The (100) facet of As$_2$In$_5$P$_3$ [#5] (14.1 Å thick film) was studied in optB88-vdW, where its calculated minimum vertical band gap equals 0.824 eV. In experiments on As2In5P3 (alloy, F-43m), the band gap is 0.93 eV (film, 4 K, photoluminescence).

Within r2SCAN-L, cadmium selenide (CdSe) [#59] is found to have a calculated minimum vertical band gap of 0.955 eV. As measured, CdSe (P63mc) has a band gap of 1.74 eV (300 K).

Within r2SCAN+rVV10, a sheet of NbO2I [Pnma] (1 layer) is found to have a calculated minimum vertical band gap of 1.285 eV.

A film with its surfaces parallel to the (010) planes of strontium metatantalate (SrTa$_2$O$_6$) (roughly 8 angstroms thick, using the ordered phase's crystallographic axes, outermost tantalum atoms replaced by antimony) was studied in DFT (r2SCAN), where its calculated minimum vertical band gap equals 3.181 eV.